formula, space group, case, experiment, method, remark, result
cubic InAs, Pa-3, "(001)-oriented surface, 11.3 Å thin film", "bulk InAs (phase not stated): band gap = 0.36 eV (direct, approximate value)", r2SCAN, -, calculated band gap 0.61 eV
trigonal GaAl2PAs2, P3m1, "As(Ga)^0 center, 24-site supercell, all Δμ = 0 relative to the elemental phases", -, PBE, -, formation energy 1.92 eV
tetragonal Li2CaSiO4, I-42m, "(100)-oriented surface, 5.0 Å thin film", -, r2SCAN, -, surface energy 1.12 J/m2
HfZrN2, P-6m2, "(11-20) surface, 6.3 Å film", -, r2SCAN, doubtful: it includes the strain energy of another functional's geometry, surface energy 2.55 J/m2
orthorhombic PtNiGe2, Pmc21, "(010)-oriented surface, 17.8 Å thin film", -, LDA, -, surface energy 2.06 J/m2
rhombohedral InGaZnO4, R3m, "(11-20)-oriented surface, 8.2 Å thin film", -, vdW-DF-cx, -, surface energy 1.35 J/m2
tetragonal ZrSiO4, I-4m2, "(100)-oriented surface, 7.4 Å thin film", -, PBEsol, -, ionization potential 5.83 eV
YTeF, R-3m, -, -, PBEsol, -, lattice constant a 4.093 Å; lattice constant c 29.33 Å; density 5.513 g/cm³; mean distance to the nearest neighbour 2.684 Å; shortest distance between two atoms 2.376 Å
orthorhombic RbAlO2, Pna21, -, RbAlO2 (Fd-3m): volume = 15.47 Å³/atom (diffraction), MACE-MPA-0 (machine-learned potential), -, volume 16.3 Å³/atom
trigonal Al2BAs3, P3m1, "Si(As) center (next to 1 B), 1 out of 12", -, LDA, doubtful: it includes the strain energy of another functional's geometry, substitution energy 1.45 eV
triclinic Hg3ZnSe2Te2, P1, -, -, r2SCAN, -, lattice constant a 4.405 Å; lattice constant b 7.653 Å; lattice constant c 7.693 Å
hexagonal CoAg, P-6m2, "(11-20)-oriented surface, 8.1 Å thin film", -, PBE, doubtful, density of states within about 0.2 eV of the Fermi level 1.076 states/eV per atom
orthorhombic HfSn3O8, C222, -, -, LDA, -, calculated widest gap near the Fermi level 2.447 eV; calculated gap between filled and empty levels 2.447 eV
Mn2SbBi, P-6m2, "(11-20) surface, 4.2 Å film", -, WC, -, magnetic moment 1.66 μB/atom
HfGeSi2O8, P21, -, -, MACE-MPA-0 (machine-learned potential), -, shear modulus (Hill average) 18.07 GPa; Young's modulus (Hill average) 43.19 GPa; highest zone-centre vibration of the computed cell 1101 cm⁻¹; Poisson's ratio (Hill average) 0.195; longitudinal speed of sound in a polycrystal 3.810 km/s; transverse speed of sound in a polycrystal 2.345 km/s
rhombohedral Mg2TaMoO6, R3, -, -, PW91, not the ground state, largest spin moment on one atom 2.266 μB